Calculated properties

Calculations on an ultrathin sheet of CdCl2 (R-3m, rhombohedral) (thickness of 3 layers) with DFT (LDA) yield a computed minimum direct energy gap of 3.377 eV. When bulk CdCl2 (R-3m) is measured, the band gap is 6.4 eV (single crystal, near-normal-incidence reflectance).
With DFT-PBE, we obtain for TiVO4 (Cm) a mass per unit volume of 3.805 g/cm3, a nearest-neighbor distance averaged over all atoms of 1.832 angstrom, a lattice parameter a of 12.23 angstrom, a unit-cell parameter b of 3.710 angstrom, a c-axis lattice parameter of 6.552 angstrom and a lattice angle β of the conventional cell of 107.1 °.
Calculations on the (0001) surface of BaSr4 (R-3m) (17.2 Å film) with rev-vdW-DF2 yield a mean density of states in a window of roughly ±0.2 eV centred on EF of 1.542 states/eV per atom.
Calculations on an ultrathin sheet of BiSbTe3 (P2/m, monoclinic) (1L nanosheet) with DFT (LDA) (remark: doubtful: it includes the strain energy of another functional's geometry) yield a cleavage energy of 0.26 J m⁻².
With optB88-vdW, we obtain for a sheet of W3MoS6Se2 (Cm) (1 layer) (remark: doubtful) a VBM depth below vacuum of 5.76 eV.
Calculations on the GaSbTi (100) surface (Fdd2, orthorhombic) (6.6 Å thick film) with DFT-PBEsol yield a nearest-neighbor distance averaged over all atoms of 2.667 angstrom, a distance between the top and bottom atomic planes of the slab of 5.611 angstrom and a minimum nearest-neighbour distance of 2.601 angstrom.
With PW91, we obtain for an ultrathin sheet of NbS2 a mean density of states in a window of roughly ±0.4 eV centred on EF of 0.507 states/eV per atom.
Calculations on In6Ga6As2PSb9 (P1) with DFT (LDA) (remark: doubtful: it includes the strain energy of another functional's geometry) yield a ΔEf of -0.14 eV atom⁻¹.
Calculations on AlAs3GaIn3P2 (Cm, monoclinic) with PET-OMAD-S (machine-learned potential) yield a ΔEf of -0.27 eV atom⁻¹.
With PET-OMAD-S (machine-learned potential), we obtain for C2NbSc (R-3m, rhombohedral) a ΔEf of -0.68 eV atom⁻¹.
Calculations on the CdMgS2 (110) surface (P4/mmm, tetragonal) (8.0 Å thick film) with DFT-PBEsol yield a surface energy of 0.43 J m⁻².
With DFT-r2SCAN, we obtain for Al3InP4 (P-43m, cubic) a mass per unit volume of 3.064 g/cm3, a nearest-neighbor distance averaged over all atoms of 2.398 angstrom, a lattice parameter a of 5.574 angstrom, an average distance from Al to its 4 nearest neighbors of 2.380 angstrom and an average distance from In to its 4 nearest neighbors of 2.521 angstrom.
Calculations on GaInSe2 (P-3m1, trigonal) with PBE+D3(BJ) yield a hole effective mass mh* harmonically averaged over directions of 0.138 m₀, a G_VRH of 16.01 GPa, a Hill-averaged Young's modulus of 40.36 GPa, an elastic tensor component C11 of 73.91 GPa and an elastic tensor component C12 of 22.39 GPa.
With DFT-HSE06, we obtain for Mg2O4Si (P-3m1, trigonal) a computed max. energy gap near EF of 6.576 eV and a computed gap between the highest occupied and lowest unoccupied levels of 6.576 eV. When Mg2O4Si (forsterite, Pnma) is measured, the band gap is 8.4 eV (single crystal).
With DFT-PBEsol, we obtain for the (001) surface of YNbO4 (P2/c) (7.9 Å film) a surface energy of 0.99 J m⁻².
Calculations on HgMgSe2 (P-4m2, tetragonal) with DFT-PBEsol yield a computed energy gap of 0.56 eV.